{"formula": "In2GaAlO6", "sg": "Cm, monoclinic", "xc": "DFT (PBE)", "remark": "doubtful", "direction-averaged hole mass m_h (harmonic mean) [m0]": 0.799}
{"formula": "SbAlO3", "sg": "P4mm", "xc": "DFT-LDA", "direction-averaged hole mass m_h (harmonic mean) [m0]": 0.435}
{"formula": "scandium sesquioxide", "sg": "R-3c, rhombohedral", "case": "at 6 GPa", "xc": "DFT (PBE)", "remark": "doubtful", "direction-averaged hole mass m_h (harmonic mean) [m0]": 1.375}
{"formula": "Mo2SSe2Te", "sg": "P3m1, trigonal", "case": "-1.5% biaxial strain in the (0001) plane", "xc": "PBE+D3(BJ)", "direction-averaged hole mass m_h (harmonic mean) [m0]": 1.198, "ΔE vs. the undeformed cell [meV per atom]": 6.627, "⟨σ_∥⟩ (tension positive) [GPa]": -3.462}
{"formula": "lithium manganese arsenate", "sg": "Pnma, orthorhombic", "case": "+1% uniaxial strain along [001]", "xc": "DFT (PBE)", "remark": "not the ground state", "direction-averaged hole mass m_h (harmonic mean) [m0]": 2.262, "largest local spin magnetic moment μ_spin [μ_B]": 4.139, "ΔE vs. the undeformed cell [meV per atom]": 0.470, "uniaxial tensile stress (negative in compression) [GPa]": 1.293}
{"formula": "θ-aluminum(III) oxide", "sg": "C2/m, monoclinic", "case": "-1% uniaxial strain along [001]", "xc": "mBJ", "direction-averaged hole mass m_h (harmonic mean) [m0]": 3.917}
{"formula": "Mg2CdIn2SiO8", "sg": "Cm, monoclinic", "case": "+1.6% biaxial strain in the (001) plane", "xc": "r2SCAN meta-GGA", "direction-averaged hole mass m_h (harmonic mean) [m0]": 2.407, "ΔE vs. the undeformed cell [meV per atom]": 4.208, "⟨σ_∥⟩ (tension positive) [GPa]": 3.620}
{"formula": "GaAl2As3", "sg": "P3m1", "xc": "MS2", "direction-averaged hole mass m_h (harmonic mean) [m0]": 0.211}
{"formula": "YSc3InN5", "sg": "Cm, monoclinic", "case": "+3.6% uniaxial strain along [010]", "xc": "r2SCAN meta-GGA", "direction-averaged hole mass m_h (harmonic mean) [m0]": 0.589}
{"formula": "SnSi4C5", "sg": "I-4m2, tetragonal", "case": "+5.4% shear strain between [100] and [001]", "xc": "PBE+D3(BJ)", "remark": "doubtful", "direction-averaged hole mass m_h (harmonic mean) [m0]": 0.704}
{"formula": "Y2ScInN4", "sg": "Cm, monoclinic", "case": "-2.25% uniaxial strain along [100], other dimensions held", "xc": "DFT-LDA", "direction-averaged hole mass m_h (harmonic mean) [m0]": 0.595}
{"formula": "anhydrous magnesium chloride", "sg": "P42/mnm, tetragonal", "xc": "DFT (PBEsol)", "direction-averaged hole mass m_h (harmonic mean) [m0]": 1.528}
{"formula": "hexagonal boron nitride", "case": "+2.4% uniaxial strain along [11-20]", "xc": "DFT-LDA", "remark": "doubtful", "direction-averaged hole mass m_h (harmonic mean) [m0]": 0.981}
{"formula": "SnSiGe2O8", "sg": "P-1, triclinic", "xc": "DFT (PBE)", "direction-averaged hole mass m_h (harmonic mean) [m0]": 1.407}
{"formula": "cubic caesium lead bromide", "sg": "Pm-3m, cubic", "measured": "CsPbBr3 (Pnma): hole mass = 0.26 m_e (angle-resolved photoelectron spectroscopy)", "xc": "DFT (PBEsol)", "direction-averaged hole mass m_h (harmonic mean) [m0]": 0.138}
{"formula": "Sc2InGaO6", "sg": "R3, rhombohedral", "case": "+3% shear strain between [0001] and [11-20]", "xc": "DFT (PBEsol)", "remark": "doubtful", "direction-averaged hole mass m_h (harmonic mean) [m0]": 1.922}